We ran LDA (VWN) on L12 PtFe<sub>3</sub> (Pm-3m, cubic) and found that its net spin moment is 2.06 Bohr magnetons per atom. Experiment gives PtFe3 (Pm-3m) a saturation moment per atom of 2.24 μB (Cu3Au type, 0 K, ordered state).
We ran AM05 on a thin (110)-oriented layer of MnCoPtNi intermetallic (ca. 8 Å thick, in the ordered crystal's own setting, outermost Mn sites occupied by Cu) and found that its net spin moment is 1.10 Bohr magnetons per atom.
When a (100)-oriented monoclinic manganese vanadium silicide MnVSi<sub>2</sub> surface (P2<sub>1</sub>, monoclinic) (t<sub>film</sub> = 4.6 Å) is calculated with PBE, the net spin moment is 0.00 Bohr magnetons per atom.
We ran RPBE on a (111)-oriented cubic Co surface (Fm-3m, cubic) (t<sub>film</sub> = 10.0 Å) and found that its net spin moment is 1.67 Bohr magnetons per atom.
When a (100)-oriented tetragonal lithium iron arsenide LiFeAs surface (P4/nmm, tetragonal) (t<sub>film</sub> = 5.7 Å) is calculated with PBE, the net spin moment is 0.59 Bohr magnetons per atom.
We ran PBEsol+U on a (100)-oriented monoclinic hafnium vanadium oxide HfVO<sub>4</sub> surface (P2<sub>1</sub>, monoclinic) (t<sub>film</sub> = 4.8 Å) and found that its net spin moment is 0.17 Bohr magnetons per atom.
When the (010) surface of monoclinic CoAg<sub>2</sub>Cu intermetallic (C2/m, monoclinic) (t<sub>film</sub> = 8.0 Å) is calculated with PBEsol, the net spin moment is 0.41 Bohr magnetons per atom.
We ran LDA on cubic FeNi intermetallic (Pm-3m, cubic) and found that its net spin moment is 1.70 Bohr magnetons per atom. Experiment gives Fe0.5Ni0.5 (alloy, Fm-3m) a saturation moment per atom of 1.65 μB (magnetisation).
When monoclinic Co<sub>5</sub>AgPd intermetallic (P2<sub>1</sub>/m, monoclinic) is calculated with PBE, the net spin moment is 1.26 Bohr magnetons per atom.
When a thin (10-10)-oriented layer of chromium telluride CrTe (approx. thickness 10 Å, S instead of the outermost Te) is calculated with HSE06, the net spin moment is 2.00 Bohr magnetons per atom.
When a thin (100)-oriented layer of vanadium oxide VO<sub>2</sub> (approx. thickness 9 Å, Se instead of the outermost O) is calculated with PBE, the net spin moment is 0.36 Bohr magnetons per atom.
We ran PBEsol on the (11-20) surface of CoNiCu (P3m1) (6.2 Å film) and found that its net spin moment is 0.80 Bohr magnetons per atom.
When orthorhombic Fe<sub>3</sub>CoPdNi intermetallic (Amm2, orthorhombic) is calculated with rev-vdW-DF2, the net spin moment is 1.72 Bohr magnetons per atom.
When PtNi6 (C2/m) is calculated with PBE, the net spin moment is 0.60 Bohr magnetons per atom.
We ran PBE on the (100) surface of orthorhombic Ni<sub>3</sub>Fe intermetallic (Pmmn, orthorhombic) (t<sub>film</sub> = 6.0 Å) and found that its net spin moment is 1.22 Bohr magnetons per atom.
We ran LDA on bcc Fe (Im-3m) and found that its net spin moment is 2.05 Bohr magnetons per atom. Measurements on it find a saturation moment per atom of 2.2 μB (bcc).